DFT results

compound, symmetry, system, functional, remark, result, experiment
Na3TaSe4, I-42m, at 3 GPa, r2SCAN+D3(BJ)-ATM, -, mean electronic relative permittivity 3.896; long-wavelength refractive index (mean over directions) 1.974; birefringence (extraordinary less ordinary index) -0.019, -
NaAuBaTeSe, P2, -, DFT (PBEsol), -, mean electronic relative permittivity 6.289; long-wavelength refractive index (mean over directions) 2.508, -
Sr₄Ca₂P₃At₃, C2/m, -, r2SCAN+D3(BJ), -, mean electronic relative permittivity 5.473; long-wavelength refractive index (mean over directions) 2.339, -
Hf₂N₂Te, Immm, -, DFT (PBEsol), doubtful, mean electronic relative permittivity 10.10; long-wavelength refractive index (mean over directions) 3.178, -
KAcTe2, R-3m, -, DFT (r2SCAN), -, mean electronic relative permittivity 5.155; long-wavelength refractive index (mean over directions) 2.270; birefringence (extraordinary less ordinary index) -0.274, -
CdIn₂SnO₆, R-3, -, DFT (PBEsol), doubtful, mean electronic relative permittivity 4.921; long-wavelength refractive index (mean over directions) 2.218, -
Li2Mg2SbAs, P4mm, -, DFT (PBEsol), doubtful, mean electronic relative permittivity 10.03; long-wavelength refractive index (mean over directions) 3.167, -
zircon-type LuVO₄, -, "+2% uniaxial strain along [110], other dimensions held", r2SCAN+D3(BJ), -, mean electronic relative permittivity 4.102; long-wavelength refractive index (mean over directions) 2.025, -
Cs₃NaMoWO₈, P3m1, "+1% biaxial strain in the (0001) plane, other dimensions held", r2SCAN+D3(BJ)-ATM, -, mean electronic relative permittivity 2.688; long-wavelength refractive index (mean over directions) 1.639; birefringence (extraordinary less ordinary index) 0.033, -
SrB₂PtO₆, R-3, at 4 GPa, HLE16, -, mean electronic relative permittivity 4.381; long-wavelength refractive index (mean over directions) 2.093; birefringence (extraordinary less ordinary index) -0.526, -
Sr₂Ca₄P₃At₃, C2/m, -, DFT (r2SCAN), -, mean electronic relative permittivity 5.599; long-wavelength refractive index (mean over directions) 2.366, -
Mg2Zn3O5, R3m, -, DFT (PBEsol), doubtful, mean electronic relative permittivity 4.144; long-wavelength refractive index (mean over directions) 2.036, -
MgCdZnS₃, Imm2, -, r2SCAN+D4, -, mean electronic relative permittivity 4.823; long-wavelength refractive index (mean over directions) 2.196, -
SnO₂, Ibam, -, DFT (r2SCAN), -, mean electronic relative permittivity 3.413; long-wavelength refractive index (mean over directions) 1.847, "SnO2 (P42/mnm): electronic permittivity 4.05 (average over crystal directions); SnO2 (cassiterite, P42/mnm): refractive index 2.04 (at 589 nm, mean over polarisations)"
Rb₂N₃I, P4/mbm, -, DFT (r2SCAN), -, mean electronic relative permittivity 2.735; long-wavelength refractive index (mean over directions) 1.654; birefringence (extraordinary less ordinary index) -0.118, -
Ga6ScAlO12, R-3, -, DFT (r2SCAN), -, mean electronic relative permittivity 3.965; long-wavelength refractive index (mean over directions) 1.991; birefringence (extraordinary less ordinary index) -0.054, -
Na2LaBiSe3S, Pm, -, DFT (r2SCAN), -, mean electronic relative permittivity 6.621; long-wavelength refractive index (mean over directions) 2.573, -
KRb₂Nb₃O₉, P3m1, -, DFT (PBEsol), -, mean electronic relative permittivity 5.454; mean lattice thermal conductivity at 300 K 6.082 W/(m K); lattice thermal conductivity across the c axis at 300 K 6.312 W/(m K); lattice thermal conductivity along the c axis at 300 K 5.622 W/(m K); mean lattice thermal conductivity at 300 K with a single isotope of each element 6.105 W/(m K); long-wavelength refractive index (mean over directions) 2.336, -
RbKNa2Se2, P4mm, -, DFT (r2SCAN), -, mean electronic relative permittivity 3.544; long-wavelength refractive index (mean over directions) 1.883; birefringence (extraordinary less ordinary index) -0.003, -
Ba2OPo, P4/nmm, -, AM05, -, mean electronic relative permittivity 5.957; long-wavelength refractive index (mean over directions) 2.441; birefringence (extraordinary less ordinary index) -0.137, -
Ca₂Al₂O₅, Fmmm, -, DFT (PBEsol), -, mean electronic relative permittivity 3.461; long-wavelength refractive index (mean over directions) 1.861, -
Cs₃LiBr₄, Pm-3m, -, DFT (PBEsol), -, mean electronic relative permittivity 2.726; long-wavelength refractive index (mean over directions) 1.651; birefringence (extraordinary less ordinary index) 0.000, -
GeSnO₃, R-3c, -, DFT (LDA), -, mean electronic relative permittivity 6.601; long-wavelength refractive index (mean over directions) 2.569; birefringence (extraordinary less ordinary index) -0.086, -
LaSeCl, Pnma, -, EV93, -, mean electronic relative permittivity 6.610; long-wavelength refractive index (mean over directions) 2.571, -
MgLuNS, P4/mmm, on the lattice of MgScNS, DFT (PBEsol), doubtful: two programs disagree under PBEsol, mean electronic relative permittivity 10.70; long-wavelength refractive index (mean over directions) 3.271, -
ZnAl₂SnAs₄, I-42m, -, DFT (PBEsol), doubtful, mean electronic relative permittivity 12.41; long-wavelength refractive index (mean over directions) 3.523, -
VBiO5, C2/c, -0.75% biaxial strain in the (001) plane, DFT (PBEsol), doubtful, mean electronic relative permittivity 5.139; long-wavelength refractive index (mean over directions) 2.267, -
orthorhombic AgAlO₂, -, +1.2% shear strain between [001] and [010], r2SCAN+D4, -, mean electronic relative permittivity 3.855; long-wavelength refractive index (mean over directions) 1.963, -
ZnCd₃STe₃, Cm, -, DFT (r2SCAN), doubtful, mean electronic relative permittivity 7.227; long-wavelength refractive index (mean over directions) 2.688, -
α-ZnP₂, -, -2.25% uniaxial strain along [001], DFT (PBEsol), doubtful, mean electronic relative permittivity 10.37; long-wavelength refractive index (mean over directions) 3.221, "unstrained ZnP2 (P41212): refractive index 3.115 (single crystal, at 632.8 nm, along c, 293 K)"
BaSr4N2Te2, C2/m, -, DFT (PBEsol), doubtful, mean electronic relative permittivity 6.944; long-wavelength refractive index (mean over directions) 2.635, -
MgZn₃STeSe₂, Pmm2, -, DFT (r2SCAN), -, mean electronic relative permittivity 5.958; long-wavelength refractive index (mean over directions) 2.441, -